First-principles data

Compound; Symmetry; Functional; Average volume per atom [Å³ per atom]; observed
carobbiite (KF); -; SCAN; 18.4; volume = 19.11 Å³/atom (diffraction)
PbBi₂S₄; Pnma; PBE+D3; 24.6; volume = 25.03 Å³/atom (diffraction)
CeRhAs; Pnma; optB88-vdW; 20.3; volume = 19.92 Å³/atom (diffraction)
CaGa₂O₄; Pna2₁; r2SCANh; 12.9; volume = 12.69 Å³/atom (diffraction)